- L21 AlCu₂Ti: r2SCAN average volume per atom 13.4 Å³/atom; vs experiment: volume = 13.66 Å³/atom (diffraction)